When indium(I) sulfide [#63] is calculated with PET-OMat-S (machine-learned potential), the atomic volume is 26.2 Å^3/atom.
We ran TPSS on NaN3 [R-3m] and found that its atomic volume is 15.4 Å^3/atom.
We ran WC on Mg2Cd2SSe3 [#156] ((11-20) plane strained biaxially by -1%) and found that its atomic volume is 26.0 Å^3/atom.
We ran HISS on Gd3Pd2Rh4In3 [Imm2] and found that its atomic volume is 18.7 Å^3/atom.
We ran PBEsol on CaPbC4N4S4 [C2] and found that its atomic volume is 17.5 Å^3/atom.
We ran TPSSh on BeCdSi2As4 [I-4] and found that its atomic volume is 21.5 Å^3/atom.
When γ-TiCu ((110) plane strained biaxially by -3%) is calculated with r²SCAN, the atomic volume is 13.5 Å^3/atom. Measurements on unstrained TiCu (P4/nmm) find a volume of 14.22 Å³/atom (diffraction).
When Hg2SbI2 [#2] is calculated with HSE06+D3(BJ), the atomic volume is 33.9 Å^3/atom.
We ran r²SCAN on CSi2 [#10] and found that its atomic volume is 12.9 Å^3/atom.
When HgZn2S2Se [Cm] is calculated with r²SCAN, the atomic volume is 22.5 Å^3/atom.
When ScFeO3 [Amm2] is calculated with HSE06 (remark: not the ground state), the atomic volume is 12.8 Å^3/atom.
When lead aluminate [#182] is calculated with B1WC, the atomic volume is 13.9 Å^3/atom. In experiments on PbAl2O4 (P1), the volume is 14.14 Å³/atom (diffraction).
We ran MACE-MPA-0 (machine-learned potential) on Ba2ScO3Cl [#129] and found that its atomic volume is 19.6 Å^3/atom.
We ran CAM-B3LYP on AgHg2GaSe4 [I-42m] and found that its atomic volume is 27.5 Å^3/atom.
When Ca3Ag2Zn [#65] is calculated with LDA, the atomic volume is 22.7 Å^3/atom.
We ran r²SCAN on GaB2NSb2 [P3m1] and found that its atomic volume is 16.3 Å^3/atom.
When La4Cu3Ge [#25] is calculated with HISS, the atomic volume is 26.3 Å^3/atom.
When LiRu2Si [#225] is calculated with mBEEF, the atomic volume is 11.7 Å^3/atom.
When manganese hexafluorotitanate [#2] is calculated with HSE06, the atomic volume is 15.7 Å^3/atom.
When Y4VP2Se [#10] is calculated with BEEF-vdW, the atomic volume is 24.2 Å^3/atom.
When Sr2Sc [#139] is calculated with rSCAN, the atomic volume is 42.3 Å^3/atom.
We ran PBEsol on Nb6PtAg [Pm-3] and found that its atomic volume is 17.1 Å^3/atom.
When LuCoPO [#129] is calculated with HSE06, the atomic volume is 13.8 Å^3/atom.
We ran r²SCAN on V3Cu [#65] and found that its atomic volume is 12.8 Å^3/atom.